[r2SCAN meta-GGA] AgAuF5 (#13): density = 6.01 g cm⁻³, ΔE vs. competing phases = 22 meV/atom, E_coh per atom = 2.77 eV per atom
[r2SCAN+rVV10] Sn2P2S6 (tin thiohypodiphosphate) (#2): average volume per atom = 24.9 Å^3/atom; vs expt.: Sn2P2S6 (P21/c): volume = 22.66 Å³/atom (diffraction)
[r2SCAN0] BaCsF3 (#161): average volume per atom = 24.7 Å^3/atom
[r2SCAN meta-GGA] BF5Pd (#63): density = 3.09 g cm⁻³, ΔE vs. competing phases = 27 meV/atom, E_coh per atom = 4.40 eV per atom
[r2SCAN meta-GGA] AsCrMg (#129): average volume per atom = 19.6 Å^3/atom
[r2SCANh] LiZnAlAs2 (Fdd2): average volume per atom = 19.4 Å^3/atom
[r2SCAN meta-GGA] GeScTi (#139): largest local moment = 0.91 μ_B, μ_0M_s = 0.34 T, spin polarization ratio at the Fermi energy (absolute value) = 42 %, lowest energy among non-FM spin configurations, referenced to FM = 34 meV per magnetic atom
[r2SCAN+rVV10] Li4P2Sr (#166): magnetic moment per atom = 0.00 μ_B/atom